Calculated properties

[r2SCAN meta-GGA] Zn₇MgSe₈ (F-43m), (110)-oriented surface, MgZn₃Se₄ termination above Zn₄Se₄, from the bulk band edges: VBM depth below vacuum = 5.96 eV
[HSE06 hybrid DFT] Sn₂S₃ (tin sesquisulfide) (P2₁/m), (100)-oriented surface, S termination above Sn (out of SnS) and SnS, from the bulk band edges: VBM depth below vacuum = 5.47 eV [lab value: Sn2S3 (Pnma): ionisation energy 4.66 eV (single crystal, XPS valence band edge and secondary electron cutoff)]
[r2SCAN meta-GGA] Cu₃Ga₂Se₆O₁₈ (P2₁/c), (001)-oriented surface, O (out of SeO) termination above a half layer of O, Se (out of SeO) and 2 O, from the bulk band edges: VBM depth below vacuum = 7.49 eV
[r2SCAN meta-GGA] VTaO₅ (Pnma), (011)-oriented surface, O termination above a half layer of O and V, from the bulk band edges: VBM depth below vacuum = 9.39 eV
[HSE06 hybrid DFT] UCaBa₂O₆ (P2₁/c), (10-1)-oriented surface, O termination above O, from the bulk band edges: VBM depth below vacuum = 6.57 eV
[r2SCAN meta-GGA] Cu₂BiO₄ (I4₁/a), (110)-oriented surface, O termination above 2 Cu, from the bulk band edges: VBM depth below vacuum = 5.81 eV
[r2SCAN meta-GGA] AgCuS (silver copper sulfide) (Pnma), (010)-oriented surface, AgCuS termination above AgCuS, from the bulk band edges: VBM depth below vacuum = 4.97 eV
[r2SCAN+U] V₃K₂O₈ fresnoite, (100)-oriented surface, O termination above K, from the bulk band edges: VBM depth below vacuum = 5.25 eV
[HSE06 hybrid DFT] Ca2ZrS4 (Pbam), (010) surface, ending in S over Ca, from the bulk band edges: VBM depth below vacuum = 5.41 eV
[HSE06 hybrid DFT] Mo₂SeS₃ (P-6m2), (0001)-oriented surface, Se termination above Mo, from the bulk band edges: VBM depth below vacuum = 5.59 eV
[HSE06 hybrid DFT] MoLa₆O₁₂ (R-3), (0001)-oriented surface, 3 O termination above 3 O and 3 La, from the bulk band edges: VBM depth below vacuum = 6.36 eV
[r2SCAN+rVV10] MgCa₄Te₅ (R-3m), (0001)-oriented surface, a half layer of Mg termination above Te, from the bulk band edges: VBM depth below vacuum = 4.76 eV